{"formula": "face-centered cubic elemental silver", "case": "(001) slab, 8.1 Å film", "experiment": "bulk Ag (Fm-3m): band gap = 0 eV (a metal, no gap)", "xc": "r2SCAN", "computed energy gap [eV]": 0.00}
{"formula": "WMoSSe3", "sg": "Cm", "case": "sheet, 2 layers", "xc": "LDA", "remark": "doubtful", "effective mass of electrons [m₀]": 0.59}
{"formula": "Ga3Se2S", "sg": "Cm, monoclinic", "case": "nanosheet, 1 layer", "xc": "PBE+D3(BJ)", "⟨dNN⟩ [Å]": 2.418, "distance between the outermost atomic planes [Å]": 4.927, "unit-cell edge length a [Å]": 3.727, "b [Å]": 19.29}
{"formula": "Bi4Sb4Se5STe6", "sg": "Pm, monoclinic", "xc": "PET-OMAD-S+D3(BJ) (machine-learned potential)", "cell volume per atom [Å³ per atom]": 27.9}
{"formula": "ZrSSe", "case": "neutral vacancy on the zirconium sublattice (V_{Zr}) (next to 2 S and 4 Se) in a sheet, 36-atom cell", "xc": "PBEsol", "VBM depth below vacuum [eV]": 5.99}
{"formula": "Bi2Sb2STe5", "sg": "Cm, monoclinic", "xc": "r2SCAN", "computed direct band gap [eV]": 0.241}
{"formula": "orthorhombic cobalt ditelluride", "case": "nickel atom occupying a cobalt lattice site (Ni_{Co}), 25% Ni", "xc": "PBE", "remark": "doubtful", "b [Å]": 6.334}
{"formula": "rutile stannic oxide", "case": "(100) slab, 12.1 Å film", "experiment": "bulk SnO2 (rutile, P42/mnm): band gap = 3.5 eV", "xc": "HSE06@PBE", "computed direct band gap [eV]": 3.104}
{"formula": "Ge3Sb2S3Te3", "sg": "Cm, monoclinic", "xc": "r2SCAN", "density [g/cc]": 4.990, "⟨dNN⟩ [Å]": 2.557, "unit-cell edge length a [Å]": 13.03, "b [Å]": 5.889, "c lattice constant [Å]": 8.902, "conventional-cell β [degrees]": 113.6}
{"formula": "ordered Sn0.125Si0.375Ge0.5", "sg": "Amm2, orthorhombic", "case": "antimony atom occupying a germanium lattice site (Sb_{Ge}) (next to 2 Si and 2 Sn), under +2.4% of biaxial strain in the (001) plane, 12.5% Sb", "xc": "PBEsol", "unit-cell edge length a [Å]": 4.105, "b [Å]": 8.238, "c lattice constant [Å]": 11.34, "average bond length at the dopant site (4 nearest neighbors) [Å]": 2.669, "change in cell volume per atom [%]": 1.919}
{"formula": "B1 indium(III) nitride", "case": "(110) slab, 6.6 Å film", "xc": "revPBE+D3(BJ)", "density of states within about 0.2 eV of the Fermi energy [states/eV per atom]": 0.186}
{"formula": "In3Al2GaZn3O12", "sg": "Cm, monoclinic", "xc": "PBEsol", "remark": "doubtful", "hole eff. mass (directional harmonic avg.) [m₀]": 1.447}
{"formula": "tetragonal WSi2", "sg": "I4/mmm", "case": "(001) surface, 15.7 Å film", "xc": "PBEsol", "remark": "doubtful: it includes the strain energy of another functional's geometry", "surface formation energy [J m-2]": 2.81}
{"formula": "ordered In0.5Al0.5N", "sg": "Pmn21, orthorhombic", "xc": "PET-OMAD-S (machine-learned potential)", "ΔHf [eV atom⁻¹]": -0.69}
{"formula": "TiW", "sg": "Cmmm, orthorhombic", "xc": "r2SCAN+rVV10", "remark": "doubtful: it includes the strain energy of another functional's geometry", "ΔHf [eV atom⁻¹]": 0.01}
{"formula": "CsNiCl3-type caesium cadmium bromide", "experiment": "optical gap = 4.1 eV (experimental value quoted from earlier work)", "xc": "r2SCAN", "computed energy gap [eV]": 3.56}
{"formula": "ScAlAs2", "sg": "R-3m", "case": "Zn substituting for Al, 1 in 7", "xc": "PET-MAD-S 1.6 (machine-learned potential)", "substitution energy [eV]": 0.90}
{"formula": "SnSb2Te4", "sg": "R-3m, rhombohedral", "case": "nanosheet, 2 layers", "xc": "rev-vdW-DF2", "electron affinity (EA) [eV]": 4.50}
{"formula": "SnSi5Ge5C", "sg": "Pm, monoclinic", "xc": "PBEsol", "ΔHf [eV atom⁻¹]": 0.22}
{"formula": "Ti2HfCN2", "sg": "Immm, orthorhombic", "case": "(010) slab, 6.7 Å film", "xc": "PBE", "⟨dNN⟩ [Å]": 2.137, "height difference between the highest and lowest nuclei in the film [Å]": 4.533, "minimum nearest-neighbour distance [Å]": 2.056}
{"formula": "SnGe2CSi8", "sg": "P1, triclinic", "xc": "PBE", "remark": "doubtful: it includes the strain energy of another functional's geometry", "ΔHf [eV atom⁻¹]": 0.20}
{"formula": "KCd4P3", "sg": "R-3m, rhombohedral", "case": "neutral phosphorus-on-cadmium antisite (P_{Cd}) (3-fold site), under -3% of biaxial strain in the (0001) plane, 32-atom cell, from the pure elements", "xc": "PBE", "remark": "doubtful: it includes the strain energy of another functional's geometry", "energy of formation [eV]": 1.20}
{"formula": "ordered W0.5Mo0.5Si2", "sg": "C2/m, monoclinic", "case": "(100) slab, 15.6 Å film", "xc": "PBEsol", "⟨dNN⟩ [Å]": 2.558, "height difference between the highest and lowest nuclei in the film [Å]": 14.14, "minimum nearest-neighbour distance [Å]": 2.508}
{"formula": "InGa3Al2N6", "sg": "P-4m2, tetragonal", "case": "mercury atom occupying an indium lattice site (Hg_{In}), 1 in 4", "xc": "PBE", "remark": "doubtful", "total spin moment ms of the cell [μ_B]": 0.333, "maximum local spin moment [μ_B]": 0.061}